Simulation summary

PET-OMat-S (machine-learned potential) run on α-quartz SiO2 in P3221, at 3 GPa finished: volume = 12.4 Å³/atom; vs lab value: SiO2 (P3221) at ambient pressure: volume = 12.56 Å³/atom (diffraction)